Simulation summary

Compound  Space group  Case  Method  Remark  Result  measured
alpha-quartz SiO2  P3221  +2.25% uniaxial strain along [0001]  DFT (PBEsol)  -  volume 13.2 Å³/atom  unstrained SiO2 (P3121): volume = 12.58 Å³/atom (diffraction)
YMnGa  P4/nmm  -  DFT (PBEsol)  -  bulk modulus 86 GPa  -
CdBrI  -  nanosheet, -0.8% in-plane biaxial strain  DFT (PBEsol)  -  mean distance to the nearest neighbour 2.847 Å; height between the outermost atoms 3.287 Å; shortest distance from I to its first shell of neighbours 2.942 Å; longest distance from I to its first shell of neighbours 2.942 Å  -
Na3MnNi2O6  C2/m  -  DFT (r2SCAN)  -  largest spin moment on one atom 2.920 μB  -
MoSeTe  R3m, rhombohedral  under +6.75% shear between [1-100] and [11-20]  PBE+D3(BJ)  without LO-TO splitting  top optical phonon 315 cm-1  -
3C-carborundum  F-43m, cubic  -3% uniaxial deformation along [110]  GFN1-xTB (tight binding)  -  energy relative to the unstrained cell 11.56 meV/atom; uniaxial stress, positive in tension -11.03 GPa  -
LaAlO3  Imma  +2% uniaxial strain along [001], other dimensions held  DFT (PBEsol)  doubtful  hole mass (harmonic mean over directions) 1.010 m_e  -
NbZrCN  P4/mmm, tetragonal  +1.2% (001) biaxial strain  DFT (LDA)  -  calculated band gap 0.00 eV  -
TiHfSi  P63/mmc  -1.2% biaxial strain in the (0001) plane  DFT (PBEsol)  -  energy relative to the unstrained cell 5.025 meV/atom; mean in-plane stress, positive in tension -4.079 GPa  -
Pb2Na2Cl3I3  P-4m2, tetragonal  -  PBE0@PBE  -  calculated band gap 3.43 eV  -
TiTaC2  P4/mmm  -  DFT (PBE)  -  energy of formation -0.83 eV/atom  -
Al3In  I4/mmm  -1% biaxial strain in the (001) plane  DFT (LDA)  doubtful: the k-mesh, or the interpolation on it, may be too coarse  lowest optical phonon at the zone centre (negative if imaginary) 115.9 cm⁻¹  -
Th3B2C3  P2/m  +2% uniaxial strain along [001], other dimensions held  DFT (PBEsol)  -  density of states within about 0.2 eV of the Fermi level 0.370 states/eV per atom; energy relative to the unstrained cell 6.796 meV/atom; uniaxial stress, positive in tension 6.860 GPa  -
HfSSe  C2/m  at 1.5 GPa  r²SCAN+rVV10  -  lowest optical phonon at the zone centre (negative if imaginary) 58.31 cm⁻¹  -
ordered Ga0.75Al0.25As  P3m1, trigonal  +1% (0001) biaxial strain  SevenNet-0 (machine-learned potential)  -  volume 24.1 Å³/atom  -
GeTeSe4  Cmmm, orthorhombic  pressurized to 1.5 GPa  hybrid DFT (HSE06)  -  calculated band gap 0.00 eV  -